Calculated properties

Compound & Space group & Theory & Volume [Å³/atom] & experiment \\
\hline
willemite-II Si3N4 & I-43d & PBE+D3(BJ) & 9.6 & Si3N4 (P63/m): volume = 10.39 Å³/atom (150 K, diffraction) \\
ZrAlB$_{4}$ (zirconium aluminum boride) & Pmmm, No. 47 & PET-MAD-S 1.6 (machine-learned potential) & 9.7 & - \\
KNa$_{2}$Cl$_{3}$ (potassium sodium chloride) & Immm, No. 71 & SevenNet-l3i5 (machine-learned potential) & 26.3 & - \\
TaWCo6 & P-6m2 & EAM (force field) & 12.2 & - \\